MoVTe4 (P-3m1) was studied in LDA (remark: doubtful: the moment doesn't fit the electron count, so bands are partly filled on this k-mesh), where its largest atomic spin magnetic moment equals 1.213 μ_B. Within HSE12s, the (10-11) facet of MnNaCl<sub>3</sub> (R-3) (21.6 Å film) is found to have a largest atomic spin magnetic moment of 4.670 μ_B. Within r2SCAN, a 2D form of Ni<sub>2</sub>MnS<sub>6</sub> (C2/m) (2 layers) is found to have a largest atomic spin magnetic moment of 3.034 μ_B. Within r2SCAN, PtIrBaO<sub>6</sub> (P312) is found to have a largest atomic spin magnetic moment of 1.154 μ_B. GdVO4 (I41/a) was studied in HSE06, where its largest atomic spin magnetic moment equals 6.845 μ_B. Mg on the La site (MgLa) in RuLaBa<sub>2</sub>O<sub>6</sub> (P-1) (1 in 4) was studied in HSE06 (remark: not the ground state; doubtful: differences from other cells or methods may come from unequal k-meshes, smearings or other settings), where its largest atomic spin magnetic moment equals 1.821 μ_B. A (001) slab of GdP (about 8 Å thick, with La for the outermost Gd) was studied in HSE06, where its largest atomic spin magnetic moment equals 6.883 μ_B. A 2D form of rhombohedral CrCl<sub>3</sub> (1 layer) was studied in HSE06, where its largest atomic spin magnetic moment equals 2.777 μ_B. Within HLE17, Ni<sub>2</sub>SrF<sub>6</sub> (P-31m) is found to have a largest atomic spin magnetic moment of 1.713 μ_B. RhRb<sub>2</sub>F<sub>6</sub> (P-3m1) was studied in HSE06, where its largest atomic spin magnetic moment equals 0.699 μ_B. Within optB86b-vdW, Fe<sub>3</sub>Ge (Fm-3m) is found to have a largest atomic spin magnetic moment of 2.553 μ_B. In the lab, Fe3Ge (Pm-3m) shows an ordered moment of 2.2 μB (for Fe, magnetization and Mossbauer spectroscopy). The (100) facet of Pd<sub>13</sub>Rh<sub>2</sub> (P-1) (9.0 Å film) was studied in r2SCAN (remark: doubtful), where its largest atomic spin magnetic moment equals 1.480 μ_B.